First-principles data

Formula; Symmetry; System; Theory; Remark; Result; experiment
Bi3Sb3Se4S2; P3m1; at 3 GPa; PBEsol+D3(BJ); -; theoretical band gap 0.00 eV; -
PbRu2SnO6; P4/mmm; -; HSEsol; -; theoretical band gap 0.00 eV; -
BiScAl2O6; R3; -; DFT (PBEsol); -; volume 10.4 Å^3/atom; -
rhombohedral NbMo; R-3m; -; DFT (PBEsol); -; heat of formation 0.27 eV atom⁻¹; -
WC-type MoN; P-6m2; -; optB88-vdW; -; heat of formation -0.56 eV atom⁻¹; MoN (phase not stated): formation enthalpy = -70 kJ/mol
hexagonal HfZrAu2Al2; P-62m; -; PET-OMat-S (machine-learned potential); -; heat of formation -0.61 eV atom⁻¹; -
monoclinic In3GaP3Sb; Pm; -; DFT (PBEsol); -; "minimum distance from P to its nearest neighbors 2.407 Å; longest P–X distance (X = first-shell neighbor) 2.647 Å"; -
Ru2CoNi; P3m1; on the lattice of Ru2IrNi; DFT (PBE); -; "density of states within about 0.2 eV of the Fermi energy 1.293 states/eV per atom; spin polarization near the Fermi level -26.68 %; largest local magnetic moment (spin contribution) 1.675 Bohr magnetons; Drude ħω_p (rms average over x, y and z) 5.424 eV; Drude ħω_p (ab-plane component) 5.578 eV; c-axis Drude plasma frequency 5.103 eV"; -
cubic spinel Ge3N4; -; at 6 GPa; DFT (PBEsol); doubtful; hole effective mass (harmonic mean over directions) 0.748 mₑ; -
trigonal YGdO3; P3m1; -1% uniaxial strain along [1-100]; DFT (PBEsol); -; "unit-cell parameter a 3.650 Å; c-axis lattice parameter 5.821 Å; D_calc 7.211 g/cm^3; ⟨d_NN⟩ 2.268 Å; minimum distance from Gd to its nearest neighbors 2.215 Å; longest Gd–X distance (X = first-shell neighbor) 2.577 Å"; -
orthorhombic PdNiGeSi; Pmn21; -; DFT (PBEsol); -; density of states within about 0.2 eV of the Fermi energy 0.281 states/eV per atom; -
rhombohedral ordered In0.4Ga0.6P; R3m; at 2 GPa; PBEsol0; -; theoretical band gap 2.36 eV; In0.4Ga0.6P (alloy, F-43m): optical gap = 1.85 eV (continuous film 3-3.5 nm thick on GaP(111), made by In ion implantation and annealing, optical absorption edge extrapolation)
GaSb; -; -; DFT (PBEsol); -; volume 28.5 Å^3/atom; -
tetragonal LaAgOS; P4/nmm; -; MACE-MPA-0 (machine-learned potential); -; heat of formation -2.09 eV atom⁻¹; -
orthorhombic TiC2O6; C222; -; SevenNet-0 (machine-learned potential); -; heat of formation -1.58 eV atom⁻¹; -
monoclinic ordered ScCl1.5Br1.5; Pm; -; PET-MAD-S 1.6 (machine-learned potential); -; bulk modulus K 12 GPa; -
rhombohedral MgCo4S6; R-3; -; DFT (PBEsol); -; volume 13.4 Å^3/atom; -
orthorhombic CdZnH2F2; Cmmm; -; vdW-DF-C09; doubtful: it includes the strain energy of another functional's geometry; heat of formation -1.02 eV atom⁻¹; -
orthorhombic ZrGeO4; Cmmm; -; DFT (PBEsol); -; volume 11.1 Å^3/atom; ZrGeO4 (I41/a): volume = 10.41 Å³/atom (diffraction)
NaCl-type SnS; -; -; DFT (PBEsol); -; "D_calc 5.319 g/cm^3; ⟨d_NN⟩ 2.866 Å; unit-cell parameter a 5.731 Å; mean bond length between the S site and its 6 nearest neighbours 2.866 Å"; "a = 5.8 Å (diffraction); SnS (herzenbergite, Pnma): density = 5.16 g/cm³ (measured specific gravity)"
orthorhombic ordered Hf0.75Ti0.25O2; Cmmm; on the lattice of Hf3ZrO8; HSE06 hybrid DFT; -; theoretical minimum direct band gap 3.146 eV; -
tetragonal SrBi2TiO6; P4/mmm; -; r2SCAN meta-GGA; -; magnetic moment 0.20 μB/atom; -
ZrNCl; -; two-dimensional (2D) nanosheet, -2.4% biaxial strain in its plane; CHGNet 0.3.0 (machine-learned potential); -; lowest ω_opt(Γ) (< 0 if imaginary) 25.60 cm-1; -
alpha-quartz SiO2; P3221; -; DFT (PBEsol); -; theoretical minimum direct band gap 6.013 eV; SiO2 (P42/mnm): optical gap = 8.75 eV (single crystal, 290 K, optical absorption threshold)